Sn2Si6C7Ge [Cm, no. 8], arsenic incorporated on the carbon sublattice (site 2 of 7), substituted fraction x = 1/14 | GGA-PBEsol (remark: doubtful: the cell isn't fully relaxed) | ΔE_sub: 2.7 eV
Ni5In [Cmmm, no. 65] | GGA-PBEsol | K_0: 192 GPa
Sc4HfTiO10 [Cm], neutral Sc vacancy (site 3 of 4), 48-atom cell, from the pure elements | r2SCAN meta-GGA | formation enthalpy: 15.0 eV
TiMo8 [I4/mmm, no. 139], neutral hydrogen in an interstitial position, 27-atom supercell | r2SCAN meta-GGA | mean density of states in a window of roughly ±0.4 eV centred on E_F: 0.521 states/eV per atom
CaCuSn [P-62m, no. 189] | HSE06 hybrid DFT | calculated E_g: 0.0 eV
BiSF [P3m1, no. 156], atomically thin sheet, 1L | DFT-LDA (remark: doubtful) | EA: 5.2 eV
dibarium trisilicate [P21/c, no. 14] | r²SCAN+D4 (remark: doubtful: it includes the strain energy of another functional's geometry) | formation energy per atom: -3.3 eV/atom [expt.: formation enthalpy = -1000.2 kcal/mol (298 K)]
Fe2Co2Al7 [C2/m] | HSE06 hybrid DFT | net magnetization: 0.5 μ_B/atom
HfZrGe2 [Pmc21], (010) surface, 10.7 Å film | GGA-PBEsol | surface energy γ: 2.3 J/m2
Hg3ZnS4, (010) film, about 8 Å thick (on the ordered crystal's own axes) | HSE06 hybrid DFT | calculated E_g: 1.9 eV
LaIrSbO(101) [P4/nmm, no. 129], 7.6 Å thin film | GGA-PBEsol | calculated E_g: 0.0 eV
CuAl2-type iron digermanide, arsenic incorporated on the germanium sublattice, substituted fraction x = 1/16 | PBEsol+DMFT | max. long-lived d moment (PM state): 0.975 μ_B | maximum short-time (τ = 0) d-shell moment: 1.924 μ_B
HfZrSn [Pnma, no. 62] | GGA-PBEsol | frequency of the lowest Γ-point optical mode (negative values denote imaginary frequencies): 64.77 cm⁻¹
Nb4Pt [C2/m] | SevenNet-0 (machine-learned potential) | formation energy per atom: -0.2 eV/atom
Fe4Pt3Pd2 [C2/m], (100) surface, 8.0 Å film | HSE06 hybrid DFT | net magnetization: 1.7 μ_B/atom
ordered SrSe0.25Te0.75 [Cmmm, no. 65] | AM05 | formation energy per atom: -1.9 eV/atom
δ-titanium hydride [Fm-3m, no. 225] | MACE-MPA-0 (machine-learned potential) | cell volume per atom: 7 Å³ per atom [expt.: volume = 7.25 Å³/atom (diffraction)]
Sb4As2TeS3 [Cm] | r²SCAN+D3(BJ) | mean S NN distance: 2.455 Å | mean Te NN distance: 2.829 Å
ordered Sr0.5Ca0.5IrIn4 [Pmm2, no. 25] | vdW-DF2 | mean density of states in a window of roughly ±0.4 eV centred on E_F: 0.396 states/eV per atom | ΔE_mix vs. Pmma SrIrIn4 and Pmma CaIrIn4: 0.889 meV atom⁻¹
Hf2AuN [P63/mmc, no. 194], antimony incorporated on the gold sublattice, substituted fraction x = 1/8 | r²SCAN+D3(BJ)-ATM+SOC | mean density of states in a window of roughly ±0.4 eV centred on E_F: 0.376 states/eV per atom
NbWMo4 [Cmm2], (010) surface, 8.9 Å film | r²SCAN+SOC (remark: doubtful: it includes the strain energy of another functional's geometry) | surface energy γ: 3.0 J/m2
iridium trioxide(11-20) [R-3c, no. 167], 7.2 Å thin film | vdW-DF2 (remark: doubtful: it includes the strain energy of another functional's geometry) | surface energy γ: 1.1 J/m2
CaMgNiGe2 [I-4m2, no. 119], neutral oxygen in an interstitial position, 25 atoms per supercell, pure elements as reference | r²SCAN-L (remark: doubtful: it includes the strain energy of another functional's geometry) | formation enthalpy: -2.3 eV
Ru2CoAl3(101) [P4/mmm, no. 123], 8.4 Å thin film | r²SCAN+SOC | maximum local spin moment: 1.205 μ_B | largest orbital moment magnitude on any atom: 0.057 μ_B
Mg2Pb2SnS5(11-20) [R3m, no. 160], 5.9 Å thin film | HISS | calculated minimum direct band gap: 1.527 eV
Na4Se3S [P3m1] | SevenNet-0 (machine-learned potential) | transverse wave speed c_T in a polycrystalline solid: 1.680 km s⁻¹ | θ_D from the mean sound velocity: 191.1 K
Sc3Ti5N8 [R-3m, no. 166], neutral titanium antisite on the scandium site, 32-atom supercell | HISS | mean density of states in a window of roughly ±0.4 eV centred on E_F: 0.290 states/eV per atom
Pb3SnSe3Te [P4mm, no. 99] | SOGGA (remark: doubtful: it includes the strain energy of another functional's geometry) | formation energy per atom: -0.4 eV/atom
ScZn2Ga [P4/mmm, no. 123] | MACE-MPA-0 (machine-learned potential) | elastic modulus C44: 59.71 GPa | Poisson's ratio (Voigt–Reuss–Hill average): 0.256
La4CoCl5 [C2/m, no. 12], neutral chlorine self-interstitial, 30 atoms per supercell, pure elements as reference | HSE06 hybrid DFT (remark: doubtful: it includes the strain energy of another functional's geometry) | formation enthalpy: -2.8 eV
IrPt(001) [I41/amd, no. 141], 3.9 Å thin film | r2SCAN meta-GGA | mean nearest-neighbour distance: 2.604 Å | film thickness measured between the outermost atomic centers: 1.944 Å | shortest interatomic distance: 2.557 Å
PtNi3Al4 [I4/mmm], neutral Al vacancy, 32-atom cell | r2SCAN meta-GGA | mean density of states in a window of roughly ±0.4 eV centred on E_F: 0.454 states/eV per atom